Ba₄Si₂Se₃S₅ (P1); hybrid DFT (HSE06); calculated band gap: 3.53 eV
PdSi₂ (Fm3̄m), constrained to the NiSi₂ lattice; HSE12+SOC; calculated band gap: 0.00 eV
Hf₂TiC₂ (R3̄m); DFT (r2SCAN); calculated band gap: 0.00 eV
RbNaZnS₂ (C2/c); DD-r²SCANH+SOC; calculated band gap: 4.54 eV
Ti₅Cu₃ (Im3̄m); DFT (r2SCAN); calculated band gap: 0.00 eV
PdV₂O₆ (P1̄), constrained to the CuV₂O₆ lattice; rMS-RPBEl; calculated band gap: 1.11 eV
zinc sulfide (ZnS) (P3m1), biaxially strained by +2.4% in the (0001) plane; DFT (PBEsol); calculated band gap: 1.90 eV; vs experimental value: unstrained ZnS (zincblende, F-43m): band gap 3.8 eV (direct)
SrLuAgSe₃ (Cmcm), constrained to the SrLaAgSe₃ lattice; hybrid DFT (HSE06); calculated band gap: 2.42 eV
ruthenium aluminide (RuAl) (I4₁/amd), constrained to the RuPt lattice; hybrid DFT (HSE06); calculated band gap: 0.00 eV; vs experimental value: unstrained RuAl (Pm-3m): band gap 0 eV (metallic, no gap)
K2BrI (R-3m); hybrid DFT (HSE06); calculated band gap: 4.80 eV
Ta₃Mo₂ (R3̄m); rMS-RPBEl; calculated band gap: 0.00 eV
SrPtSi₃ (I4mm); hybrid DFT (HSE06); calculated band gap: 0.00 eV
In₅N₂AsSb₂ (Cm); r²SCAN+SOC; calculated band gap: 0.00 eV
Ruddlesden-Popper barium orthostannate (I4/mmm); SOGGA11-X; calculated band gap: 6.47 eV
indium sulfide (In₂S₃) (C2/m), constrained to the Sn₂S₃ lattice; SCAN; calculated band gap: 0.93 eV; vs experimental value: unstrained In2S3 (β, I41/amd): band gap 2.0 eV
BaAgSeF (P4/nmm), uniaxial [100] strain of +1%; M06-SX; calculated band gap: 2.37 eV
ordered YTe₀.₅Se₀.₅ (R3m); DFT (LDA); calculated band gap: 0.00 eV
cobalt(II) sulfide (CoS) (P6₃/mmc), constrained to the TaS lattice; hybrid DFT (HSE06); calculated band gap: 0.00 eV
Na₇TaO₆ (R3); OFR2; calculated band gap: 2.82 eV
InSn₂ (C2/m); hybrid DFT (HSE06); calculated band gap: 0.00 eV
B₄PAs₂Sb (R3m), biaxially strained by -0.5% in the (112̄0) plane; r²SCANh; calculated band gap: 1.10 eV
CaLaPdZn (F-43m); hybrid DFT (HSE06); calculated band gap: 0.00 eV
Ga2Al2BAs5 (R3m); hybrid DFT (HSE06); calculated band gap: 0.83 eV
GaAlBP₃ (Imm2); M06; calculated band gap: 2.35 eV
FrK₂I₂Br (Cm), constrained to the FrRb₂I₂Br lattice; hybrid DFT (HSE06); calculated band gap: 4.49 eV
BaVZnF₆ (P312); WC; calculated band gap: 0.56 eV
GaSb6P2As5 (R3m); hybrid DFT (HSE06); calculated band gap: 0.00 eV
Cd₃Hg₂Se₂Te₃ (R3m); DFT (LDA); calculated band gap: 0.00 eV
Ti₆TaAlC₄ (P6̄m2); HISS; calculated band gap: 0.00 eV
V4N (Cmmm); HSE12s; calculated band gap: 0.00 eV
rutile MgF2 (P42/mnm), +4.5% shear strain between [001] and [110]; HSE06@PBE; calculated band gap: 9.31 eV; vs experimental value: unstrained MgF2 (P42/mnm): band gap 12.4 eV (reflectance)
trigonal silver fulminate (AgNCO), under an applied pressure of 4 GPa; PBE0; calculated band gap: 5.13 eV